Task: estimate the HISS+SOC result for SrCaAuGa [R3m, No. 160].
Answer: calculated band gap Eg 0.0 eV

Q: What does DFT (PBEsol) give for LaAgCdAs2 [P3m1]?
A: The conduction-band effective mass is 0.11 m0.

Q: What does HISS give for La4Al4SeS [C2/m]?
A: The compression modulus is 70 GPa.

Q: What does DFT (PBEsol) give for CsAgOsO4 [I-4, No. 82]?
A: The compression modulus is 19 GPa.

Task: estimate the HISS result for Zr3Cu4Ga2 [P-62m, No. 189].
Answer: cell volume per atom 16 A^3/atom

Task: estimate the DFT-LDA result for B2 rhodium aluminide [Pm-3m, No. 221] (-3% biaxial strain in the (110) plane) (remark: without LO-TO splitting).
Answer: highest-frequency Γ mode without LO–TO splitting 362 cm⁻¹

Q: What does hybrid DFT (HSE06) give for GeSi3C3Sn [R3m, No. 160]?
A: The N(E) within ~0.2 eV of EF is 0.097 states/eV per atom.

Q: What does DFT (r2SCAN) give for TaCo2Ni [P4/mmm, No. 123] (on the lattice of TaRh2Ni)?
A: The average nearest-neighbor distance is 2.667 Å and the ⟨dNN⟩ (Co site, 12-fold coordination) is 2.686 Å.

Q: What does TM give for BaPtIn3 [I4mm, No. 107]?
A: The N(E) within ~0.2 eV of EF is 0.503 states/eV per atom.

Task: estimate the MEAM (force field) result for VPt [P4/mmm, No. 123] (-2% biaxial strain in the (001) plane).
Answer: cell volume per atom 14 A^3/atom
In the lab, unstrained VPt (P4/mmm) shows a volume of 14.08 Å³/atom (diffraction).

Q: What does revPBE0 give for Ge2N2O [Cmc21, No. 36]?
A: The calculated minimum vertical band gap is 5.370 eV.

Task: estimate the rVV10 result for PtS2Cl6 [P-1] (at 6 GPa).
Answer: cell volume per atom 21 A^3/atom